When ordered Ge0.5Sn0.5S0.25Te0.625Se0.125 (P2/m, No. 10) is calculated with PET-OMat-S (machine-learned potential), the E_f is -0.20 eV atom⁻¹.
We ran DFT (PBEsol) on SrMnP (P4/nmm) (at 1.5 GPa) and found that its volumetric change is -3.375 %.
When NiNa2Mn2O6 (R3) is calculated with DFT (r2SCAN), the electron band mass is 3.91 m₀.
We ran hybrid DFT (HSE06) on Bi2Ge2O7 (Fd-3m, No. 227) (+2.4% strain along [001], no Poisson relaxation) and found that its calculated lowest direct bandgap is 4.219 eV, its reciprocal of the direction-averaged inverse hole effective mass is 2.375 m₀, its strain-induced change in total energy is 6.299 meV/atom and its uniaxial stress (tension positive) is 7.477 GPa.
When ordered Sr0.25Ca0.75Au (P3m1, No. 156) is calculated with DFT (PBEsol), the bulk modulus K is 29 GPa.
We ran rev-vdW-DF2 on Mn2CrSe4 (P-42m, No. 111) (lattice fixed to that of Cu2CrSe4) (remark: doubtful) and found that its average nearest-neighbour interatomic distance is 2.346 angstrom and its mean Mn-site bond distance (CN = 4) is 2.357 angstrom.
When Au6In (R-3, No. 148) (external pressure of 5 GPa) is calculated with DFT (r2SCAN) (remark: doubtful), the crystallographic density D_x is 17.46 g/cc.
When scheelite-type LuVO4 (I41/a, No. 88) (-2.4% equibiaxial strain in (110)) is calculated with DFT (r2SCAN), the atomic volume is 11.1 A^3/atom. In the lab, unstrained LuVO4 (I41/amd) shows a volume of 12.80 Å³/atom (298 K, diffraction).
We ran DFT (r2SCAN) on BaBi2HfO6 (R3, No. 146) ([0001]–[1-100] shear strain: +2.25%) and found that its strain-induced change in total energy is 0.517 meV/atom and its τ_shear is 0.455 GPa.
When Ti3VMoN5 (R3m, No. 160) is calculated with HSEsol, the density of electronic states g(E) within roughly 0.2 eV on either side of the Fermi level is 0.366 states/eV per atom.
We ran hybrid DFT (HSE06) on MgCd3ZnS3Se2 (Cm) (Cm order with 37% unlike pairs) and found that its calculated bandgap energy is 2.24 eV.
We ran hybrid DFT (HSE06) on Rb2MgMnF6 (P4/mmm, No. 123) (remark: not the ground state) and found that its unit-cell parameter a is 5.892 angstrom, its unit-cell edge length c is 4.183 angstrom, its crystallographic density D_x is 4.164 g/cc, its average nearest-neighbour interatomic distance is 2.222 angstrom, its shortest Mn–neighbor distance in the first coordination shell is 2.091 angstrom and its largest Mn–ligand distance in the first coordination shell is 2.155 angstrom.